Calculated properties

Al (Fm-3m) (+2% uniaxial strain along [111]) was studied in GGA-PBEsol, where its lattice constant a equals 4.028 Å, its density equals 2.743 g/cm³, its mean distance to the nearest neighbour equals 2.825 Å, its shortest distance from Al to its first shell of neighbours equals 2.825 Å, its longest distance from Al to its first shell of neighbours equals 2.872 Å and its mean transverse strain equals -0.500 %. As measured, unstrained Al (Fm-3m) has a = 4.05 Å. As measured, unstrained Al (fcc, Fm-3m) has a density of 2.7 g/cm³.
Within GGA-PBE, the tin tungsten oxide SnWO5 (No. 31) (-1% (001) biaxial strain) is found to have a lattice constant a of 3.779 Å, a lattice constant b of 3.854 Å, a lattice constant c of 13.81 Å, a density of 6.316 g/cm³, a mean distance to the nearest neighbour of 1.896 Å and a shortest distance from O to its first shell of neighbours of 1.791 Å.
Within PBE+U, the iron gallium aluminum oxide FeGaAlO4 (No. 74) is found to have a lattice constant a of 5.794 Å, a lattice constant b of 5.998 Å and a lattice constant c of 8.381 Å.
Within GGA-PBEsol, the mercury cadmium telluride HgCd2Te3 (No. 156) is found to have a lattice constant a of 4.600 Å, a lattice constant c of 11.25 Å, a density of 6.509 g/cm³ and a mean distance to the nearest neighbour of 2.814 Å.
Mg2Gd3Ni6 (Im-3m) was studied in PBE+U, where its lattice constant a equals 9.111 Å.
Within GGA-PBE, SnPb3Se4 (Cmmm) (-1.5% biaxial strain in the (001) plane) is found to have a lattice constant a of 8.600 Å, a lattice constant b of 12.15 Å, a lattice constant c of 4.411 Å, a density of 7.613 g/cm³, a mean distance to the nearest neighbour of 3.028 Å and a shortest distance from Se to its first shell of neighbours of 3.002 Å.
Within GGA-PBE, an atomically thin sheet of InSe (indium(II) selenide) is found to have a lattice constant a of 4.109 Å, a lattice constant b of 11.26 Å, a mean distance to the nearest neighbour of 2.686 Å and a height between the outermost atoms of 3.391 Å.
the osmium silver sulfide OsAgS3 (No. 161) (+2% (0001) biaxial strain) was studied in GGA-PBE, where its lattice constant a equals 6.419 Å, its lattice constant c equals 15.36 Å, its density equals 7.166 g/cm³, its mean distance to the nearest neighbour equals 2.376 Å, its shortest distance from Ag to its first shell of neighbours equals 2.515 Å and its longest distance from Ag to its first shell of neighbours equals 2.654 Å.
Ta2O5 (tantalum(V) oxide) (No. 65) (-3% [100] uniaxial strain) was studied in GGA-PBE, where its lattice constant a equals 3.755 Å, its lattice constant b equals 13.38 Å, its lattice constant c equals 3.896 Å, its density equals 7.499 g/cm³, its mean distance to the nearest neighbour equals 1.940 Å and its shortest distance from O to its first shell of neighbours equals 1.915 Å. In experiments on unstrained Ta2O5 (phase not stated), the density is 8.2 g/cm³ (given as specific gravity).
GeSiO4 (No. 65) (+1% [100] uniaxial strain) was studied in GGA-PBEsol, where its lattice constant a equals 6.123 Å, its lattice constant b equals 6.136 Å, its lattice constant c equals 2.775 Å, its density equals 5.247 g/cm³, its mean distance to the nearest neighbour equals 1.814 Å and its shortest distance from Si to its first shell of neighbours equals 1.795 Å.
Within GGA-PBE, Ag2PdP2O7 (No. 15) (-2% (010) biaxial strain) is found to have a lattice constant a of 16.16 Å, a lattice constant b of 5.892 Å, a lattice constant c of 8.451 Å, a density of 4.772 g/cm³, a mean distance to the nearest neighbour of 1.711 Å and a shortest distance from O to its first shell of neighbours of 1.510 Å. Measurements on Ag2PdP2O7 (C2/c) find a = 15.739, b = 5.718, c = 8.187 Å (single crystal, 293 K, single-crystal X-ray diffraction, on the paper's own axes).
Cd3ZnTe2Se2 (No. 35) (-0.75% [010] uniaxial strain) was studied in DFT-LDA, where its lattice constant a equals 8.628 Å, its lattice constant b equals 8.626 Å, its lattice constant c equals 6.131 Å, its density equals 5.937 g/cm³, its mean distance to the nearest neighbour equals 2.557 Å and its shortest distance from Cd to its first shell of neighbours equals 2.625 Å.
MoSeS (P-3m1) was studied in r2SCAN+D3(BJ), where its lattice constant a equals 3.233 Å, its lattice constant c equals 25.34 Å, its density equals 5.993 g/cm³ and its mean distance to the nearest neighbour equals 2.464 Å.
CaHgOS (P63mc) (-0.8% biaxial strain in the (0001) plane) was studied in r2SCAN meta-GGA, where its lattice constant a equals 3.821 Å, its lattice constant c equals 12.46 Å, its density equals 6.089 g/cm³, its mean distance to the nearest neighbour equals 2.302 Å, its shortest distance from S to its first shell of neighbours equals 2.593 Å and its longest distance from S to its first shell of neighbours equals 2.593 Å.
Within GGA-PBEsol, intermetallic WMo2 (No. 12) (+1% (001) biaxial strain) is found to have a lattice constant a of 9.505 Å, a lattice constant b of 4.484 Å, a lattice constant c of 5.419 Å, a density of 13.32 g/cm³, a mean distance to the nearest neighbour of 2.708 Å and a shortest distance from W to its first shell of neighbours of 2.708 Å.
Within r2SCAN meta-GGA, YAgSTe (No. 25) (+1% (001) biaxial strain) is found to have a lattice constant a of 4.470 Å, a lattice constant b of 5.208 Å, a lattice constant c of 4.497 Å, a density of 5.654 g/cm³, a mean distance to the nearest neighbour of 2.677 Å and a shortest distance from Ag to its first shell of neighbours of 2.577 Å.
Within GGA-PBE, Ni4Ge8Si (No. 88) is found to have a lattice constant a of 14.20 Å and a lattice constant c of 4.293 Å.
LiFeS2O8 (C2/m) (-1.5% biaxial strain in the (100) plane) was studied in GGA-PBEsol, where its lattice constant a equals 7.970 Å, its lattice constant b equals 5.128 Å, its lattice constant c equals 6.597 Å, its density equals 3.143 g/cm³, its mean distance to the nearest neighbour equals 1.559 Å and its shortest distance from S to its first shell of neighbours equals 1.444 Å.
Within GGA-PBEsol, MgZnHF3 (No. 63) is found to have a lattice constant a of 6.618 Å, a lattice constant b of 6.170 Å, a lattice constant c of 6.333 Å, a density of 3.793 g/cm³ and a mean distance to the nearest neighbour of 1.855 Å.
inverse perovskite Ti3AlN (at a pressure of 1.5 GPa) was studied in GGA-PBEsol, where its lattice constant a equals 4.075 Å, its density equals 4.528 g/cm³, its mean distance to the nearest neighbour equals 2.207 Å, its shortest distance from Al to its first shell of neighbours equals 2.882 Å, its longest distance from Al to its first shell of neighbours equals 2.882 Å and its change in volume equals -0.845 %. In the lab, Ti3AlN (cubic antiperovskite, Pm-3m) at ambient pressure shows a = 4.11 Å.
Within GGA-PBE, Hf2Ti2CN3 (Pmm2) is found to have a lattice constant a of 3.136 Å, a lattice constant b of 4.454 Å, a lattice constant c of 6.251 Å, a density of 9.639 g/cm³, a mean distance to the nearest neighbour of 2.185 Å and a shortest distance from C to its first shell of neighbours of 2.190 Å.
Within GGA-PBE, the manganese silver nitride Mn3AgN (No. 115) is found to have a lattice constant a of 4.009 Å, a lattice constant c of 3.884 Å, a density of 7.625 g/cm³ and a mean distance to the nearest neighbour of 2.126 Å.
Zn4Te3S (P-43m) was studied in GGA-PBEsol, where its lattice constant a equals 5.894 Å, its density equals 5.487 g/cm³, its mean distance to the nearest neighbour equals 2.471 Å, its shortest distance from Te to its first shell of neighbours equals 2.612 Å and its longest distance from Te to its first shell of neighbours equals 2.612 Å.
BaSrZn2O2S2 (No. 38) (-1.5% (001) biaxial strain) was studied in GGA-PBEsol, where its lattice constant a equals 5.863 Å, its lattice constant b equals 3.794 Å, its lattice constant c equals 12.72 Å, its density equals 5.302 g/cm³, its mean distance to the nearest neighbour equals 2.235 Å and its shortest distance from O to its first shell of neighbours equals 1.964 Å.